Simulation summary

SrHfN₂ [I4₁/amd] by hybrid DFT (HSE06) => theoretical bandgap energy 0.86 eV
Na2MnCl6 [R-3] by r²SCAN+rVV10 => maximum local magnetic moment 2.92 Bohr magnetons, magnetization 0.17 T, FM stabilisation energy against the most favourable competing order 0.0 meV per magnetic atom
Mn6SiBC2 [C2/m] by DFT (r2SCAN) => ΔEf -0.20 eV per atom
TlMoTe [P63/mmc] by r²SCAN+rVV10 => ρ 8.85 g/cc, energy above the convex hull of competing phases 100 meV atom⁻¹, cohesive energy of the solid 3.81 eV per atom, density of states at the Fermi level 0.42 per eV per atom
Sr₃ZnS₄ [R3m] by r²SCAN+rVV10 => magnetization M 0.00 μB per atom
C2N4TeS [P21/m] by r²SCAN+D4 => ΔEf 0.42 eV per atom
kyawthuite (BiSbO4) [C2/c] by r²SCANh => theoretical direct band gap 4.37 eV, theoretical band gap including spin-orbit coupling 4.11 eV, ρ 8.40 g/cc, energy above the convex hull of competing phases -78 meV atom⁻¹
CsMgF3 [Pm-3m] by r²SCAN0 => volume 14.5 A^3/atom
Rb2P2S6 [Immm] by HSEsol => theoretical direct band gap 2.78 eV, ρ 2.57 g/cc, energy above the convex hull of competing phases -54 meV atom⁻¹
KLiMoO₄ [P6₃] by DFT (r2SCAN) => ΔEf -2.30 eV per atom
Mn3Se4 [P-1] by DFT (r2SCAN) => volume 21.2 A^3/atom
Mn4WN5 [P63/mmc] by DFT (r2SCAN) => ρ 8.24 g/cc, cohesive energy of the solid 5.07 eV per atom, density of states at the Fermi level 0.24 per eV per atom
KNH₂ [P2₁/m], gap: G0W0, wavelength: 589, thickness: 500 by an independent-particle absorption spectrum (r²SCAN, shifted to G0W0's gap) => theoretical blueshift of the optical absorption onset from the electronic band gap 0.01 eV, n at 589 nm 1.54, birefringence at 589 nm 0.069
YCo2Ge2 [I4/mmm] by DFT (PBE) => volume 15.9 A^3/atom
La₂CeAs₃ [P3̄m1] by DFT (r2SCAN) => ρ 6.08 g/cc, energy above the convex hull of competing phases 0 meV atom⁻¹, cohesive energy of the solid 5.22 eV per atom, density of states at the Fermi level 0.43 per eV per atom
Ba₂YTaO₆ [Fm3̄m] by hybrid DFT (HSE06) => theoretical direct band gap 4.98 eV; vs experimental value: band gap 4.6 eV (powder, diffuse reflectance)